Q: What does r2SCAN+D3(BJ) give for AlB3Sb4 [C2/m]?
A: The density of states within about 0.4 eV of the Fermi energy is 0.216 states/eV per atom.

Task: estimate the PET-MAD-S 1.6+D3(BJ) (machine-learned potential) result for ZrSSe [P3m1].
Answer: single-crystal elastic constant C44 8.66 GPa

Task: estimate the DFT-PBE result for a sheet of InSbTe3.
Answer: average nearest-neighbour interatomic distance 2.987 Å, vertical height h between the lowest and highest atoms 7.289 Å, cell parameter a 4.272 Å, lattice constant b 7.405 Å and mean bond length between the In site and its 6 nearest neighbours 3.054 Å

Task: estimate the SCAN result for Al2Pt [P4/mmm].
Answer: density of states within about 0.2 eV of the Fermi energy 0.394 states/eV per atom and avg. Fermi velocity v_F 8.501 10⁵ m/s

Q: What does DFT-PBEsol give for NiV2O6 [P-1]?
A: The net magnetization is 0.22 μB per atom.

Task: estimate the DFT-PBEsol result for a 2D slab of CuInP2Se6 (uniaxial strain of +1% parallel to the shortest primitive vector).
Answer: electron effective mass m* 0.16 m_e

Task: estimate the revTPSS result for Ba2TiSnO6 [P4/mmm] (+1.5% uniaxial strain parallel to [100]) (remark: doubtful).
Answer: hole effective mass (harmonic mean over directions) 1.093 m_e

Task: estimate the PET-OMAD-S (machine-learned potential) result for In3Ga2AlAs6 [Cm].
Answer: formation enthalpy -0.25 eV atom⁻¹

Task: estimate the DFT-PBEsol result for a 2D slab of ZrS2.
Answer: IP 6.46 eV

Q: What does mBJ give for MgPbZnS3 [P3m1]?
A: The hole effective mass (harmonic mean over directions) is 0.507 m_e.

Q: What does DFT-PBE give for TiMn2Pd3 [P31m]?
A: The net magnetization is 0.78 μB per atom.

Q: What does DFT-PBEsol give for CoAlO3 [R-3] (at 3 GPa)?
A: The cell parameter a is 4.769 Å, the unit-cell edge length c is 12.80 Å, the ρ is 5.293 g/cc, the average nearest-neighbour interatomic distance is 1.856 Å, the minimum distance from Co to its nearest neighbors is 1.895 Å and the longest center-to-vertex distance in the Co coordination polyhedron is 1.901 Å.

Task: estimate the PET-OMat-S (machine-learned potential) result for MoIrSiGe [Pmm2].
Answer: average volume per atom 14.3 A^3/atom

Q: What does DFT-PBEsol give for Ge3SeTe2 [C2/m]?
A: The calculated E_g is 0.16 eV.

Q: What does DFT-PBEsol give for Ta3Mo2CrN6 [P3m1]?
A: The average volume per atom is 9.9 A^3/atom.

Q: What does DFT-PBEsol give for InGaSb2 [P3m1]?
A: The cell parameter a is 4.451 Å, the unit-cell edge length c is 7.357 Å, the ρ is 5.630 g/cc and the average nearest-neighbour interatomic distance is 2.698 Å.

Q: What does DFT-r2SCAN give for In2GaAl3P6 [P-4m2]?
A: The calculated minimum direct energy gap is 1.964 eV.

Q: What does MACE-MPA-0 (machine-learned potential) give for InGaAl2O6 [Cm] (shear strain of +2.25% between the [001] and [010] directions)?
A: The strain-induced change in total energy is 0.360 meV per atom and the shear stress σ_s is 0.453 GPa.

Task: estimate the DFT-r2SCAN result for MgO (under biaxial strain of -2.4% in the (001) plane).
Answer: electron effective mass m* 0.36 m_e

Task: estimate the DFT (LDA) result for omega-phase Ti.
Answer: average volume per atom 15.8 A^3/atom
In the lab, Ti (P63/mmc) shows a volume of 17.66 Å³/atom (diffraction).

Q: What does DFT-PBE give for LiCd [Pm-3m] (remark: without LO-TO splitting)?
A: The ω_max(Γ) is 279 1/cm.

Task: estimate the DFT-PBE result for Ba2HfZrO6 [P4/mmm] (+4.5% uniaxial strain along [100]).
Answer: unit-cell edge length c 4.185 Å, ρ 6.915 g/cc, average nearest-neighbour interatomic distance 2.279 Å, minimum distance from O to its nearest neighbors 2.093 Å, longest center-to-vertex distance in the O coordination polyhedron 2.157 Å and mean transverse strain ε_trans -1.002 %

Q: What does DFT-PBEsol give for Na2TaNbO6 [Fm-3m] (+2% uniaxial strain parallel to [110])?
A: The strain-induced change in total energy is 3.462 meV per atom and the stress along the uniaxial loading direction (positive for tension) is 4.731 GPa.

Task: estimate the DFT-PBE result for wurtzite AlP [P63mc].
Answer: average volume per atom 20.9 A^3/atom